Crystal & Symmetry & Theory & Volume [A^3/atom] & experimental value \\
\hline
KAuO2 & C2/m & SevenNet-0+D3(BJ) (machine-learned potential) & 17.1 & KAuO2 (Pmmm): volume 15.75 Å³/atom (diffraction) \\